First-principles data

[PBE] L10 FeNi, (110) facet, 3.5 Å thick film: work function = 4.59 eV
[SevenNet-l3i5 (machine-learned potential)] As2Cd2Sr in P-3m1, (0001) facet, 7.3 Å thick film: surface energy γ = 0.36 J/m2
[PBE+D3(BJ)] STeW in R3m, nanosheet, 3-layer-thick film: mean NN distance = 2.522 Å, separation of the outermost nuclei along the surface normal = 16.24 Å, average interlayer distance d = 6.415 Å
[LDA] AlAs3Ga2 in P3m1, neutral missing As atom (v(As)) (next to 4 Ga), periodic cell with 24 atoms: computed highest occupied to lowest unoccupied eigenvalue gap = 0.000 eV
[PBEsol] AgCuIn4 in I422, neutral missing In atom (v(In)), periodic cell with 24 atoms: DOS within ~0.4 eV of EF = 0.411 states/eV per atom
[PBE] Cs2F6Ge in Fm-3m: V/N = 21.5 Å^3/atom; vs expt.: volume = 20.18 Å³/atom (diffraction)
[PBEsol] beta-Ge2Mo in I4/mmm, Ti-for-Mo substitution (Ti(Mo)), biaxial ε∥ = +1% on (001), doping level 1/9: a-axis lattice constant = 3.332 Å, lattice parameter c = 8.182 Å, ⟨d⟩ from the doped site to its 10 NNs = 2.725 Å, relative change in volume per atom = 0.400 %
[PBEsol] Ti2Ga in P63/mmc, (11-20) surface, 9.0 Å film: work function = 4.37 eV